Computed values

Within r2SCAN meta-GGA, Ge4Si3C (space group P3m1) (remark: without LO-TO splitting) is found to have a top zone-centre optical mode of 629 cm^-1. Within rVV10, MoHfS3Te (space group P3m1, #156) (constrained to the TiMoS3Te lattice) (remark: without LO-TO splitting) is found to have a top zone-centre optical mode of 384 cm^-1. NbTi3C4 (space group R-3m, #166) was studied in HSE06 hybrid DFT (remark: without LO-TO splitting), where its top zone-centre optical mode equals 754 cm^-1. SnV2 (space group I4/mmm, #139) ((100) biaxial strain, ε∥ = +2%, ε⊥ = 0) was studied in r2SCAN meta-GGA (remark: without LO-TO splitting), where its top zone-centre optical mode equals 270 cm^-1. B11 AuTi (space group P4/nmm, #129) (+1.6% axial strain in the [001] direction) was studied in r2SCAN meta-GGA (remark: without LO-TO splitting), where its top zone-centre optical mode equals 285 cm^-1. Within HSE03, Ni2Ga2Sn (space group P-3m1) (-1.5% biaxial strain in the (0001) plane) (remark: without LO-TO splitting) is found to have a top zone-centre optical mode of 252 cm^-1. Within BEEF-vdW, Al3Zn (space group C2/m, #12) (remark: without LO-TO splitting) is found to have a top zone-centre optical mode of 307 cm^-1. Within r2SCAN meta-GGA, MgCsSbBr6 (space group P312, #149) (under an applied pressure of 1.5 GPa) (remark: without LO-TO splitting) is found to have a top zone-centre optical mode of 259 cm^-1. NiFeMn2 (space group Pmm2, #25) (under an applied pressure of 4 GPa) was studied in GGA-PBEsol (remark: without LO-TO splitting), where its top zone-centre optical mode equals 345 cm^-1. Within GGA-PBEsol, B2 PdCu (space group Pm-3m) (remark: without LO-TO splitting) is found to have a top zone-centre optical mode of 223 cm^-1. Within r2SCAN meta-GGA, zinc blende cadmium(II) telluride (+2% (110) biaxial strain) (remark: without LO-TO splitting) is found to have a top zone-centre optical mode of 131 cm^-1. Measurements on unstrained CdTe (F-43m) find a highest zone-centre phonon of 141 cm⁻¹ (Raman scattering). Within PET-OMAD-S (machine-learned potential), BeCdSn2Sb4 (space group I-4) (remark: without LO-TO splitting) is found to have a top zone-centre optical mode of 453 cm^-1. YLa3O8 (space group Cm, #8) (constrained to the YLu3O8 lattice) was studied in MACE-MPA-0 (machine-learned potential) (remark: without LO-TO splitting), where its top zone-centre optical mode equals 1016 cm^-1. wurtzite indium(III) phosphide (under +3% shear between [11-20] and [0001]) was studied in r2SCAN meta-GGA (remark: without LO-TO splitting), where its top zone-centre optical mode equals 332 cm^-1. When unstrained InP (zinc blende (B3), F-43m) is measured, the highest zone-centre phonon is 306.9 cm⁻¹ (confocal micro-Raman). Within GGA-PBEsol, Co3V2 (space group I4/mmm, #139) (under an applied pressure of 16 GPa) (remark: without LO-TO splitting) is found to have a top zone-centre optical mode of 339 cm^-1. ordered Ga0.5Al0.5As0.25P0.75 (space group P3m1, #156) was studied in r2SCAN meta-GGA (remark: without LO-TO splitting), where its top zone-centre optical mode equals 443 cm^-1. Within SOGGA, Al2TeSe4 (space group I4/m, #87) (remark: without LO-TO splitting) is found to have a top zone-centre optical mode of 403 cm^-1. Within SevenNet-l3i5 (machine-learned potential), ScPt2Pb (space group Fm-3m) (on the lattice of ScCo2Pb) (remark: without LO-TO splitting) is found to have a top zone-centre optical mode of 202 cm^-1. Within r2SCAN meta-GGA, GaAgPt2 (space group I4/mmm, #139) (remark: without LO-TO splitting) is found to have a top zone-centre optical mode of 203 cm^-1. Within HSE06+D3(BJ), silicon monotelluride (space group Cmc21, #36) (-2% (010) biaxial strain) (remark: without LO-TO splitting) is found to have a top zone-centre optical mode of 560 cm^-1. Within MACE-MPA-0 (machine-learned potential), LuCsO2 (space group P63/mmc, #194) (remark: without LO-TO splitting) is found to have a top zone-centre optical mode of 489 cm^-1. Within GGA-PBEsol, InCsS2 (space group I-4m2, #119) (remark: without LO-TO splitting) is found to have a top zone-centre optical mode of 285 cm^-1. TiGeP2O (space group Cc, #9) was studied in r2SCAN meta-GGA (remark: without LO-TO splitting), where its top zone-centre optical mode equals 747 cm^-1. Within r2SCAN meta-GGA, SnCdMg2S4 (space group R3m, #160) (remark: without LO-TO splitting) is found to have a top zone-centre optical mode of 350 cm^-1. Within r2SCAN meta-GGA, Cu4MgP2 (space group P42/mnm, #136) (remark: without LO-TO splitting) is found to have a top zone-centre optical mode of 368 cm^-1. Within GGA-PBEsol, TaVIn (space group Imma) (remark: without LO-TO splitting) is found to have a top zone-centre optical mode of 379 cm^-1. Mg4Au4GaSn3 (space group P-43m) (on the lattice of Mg4Au4Al3Ga) was studied in MACE-MPA-0 (machine-learned potential) (remark: without LO-TO splitting), where its top zone-centre optical mode equals 259 cm^-1. YScS3 (space group R3c, #161) was studied in GGA-PBEsol (remark: without LO-TO splitting), where its top zone-centre optical mode equals 341 cm^-1. Ti2PbO5 (space group Pmmn, #59) was studied in GGA-PBEsol (remark: without LO-TO splitting), where its top zone-centre optical mode equals 858 cm^-1. Within GGA-PBEsol, ordered In0.5Al0.25Ga0.25As0.5Sb0.5 (space group Pm, #6) (+1.5% (001) biaxial strain) (remark: without LO-TO splitting) is found to have a top zone-centre optical mode of 317 cm^-1. Hg2La3 (space group I4/mmm, #139) was studied in HSEsol (remark: without LO-TO splitting), where its top zone-centre optical mode equals 87 cm^-1. Sc2AsSe (space group R-3m, #166) was studied in GGA-PBEsol (remark: without LO-TO splitting), where its top zone-centre optical mode equals 263 cm^-1.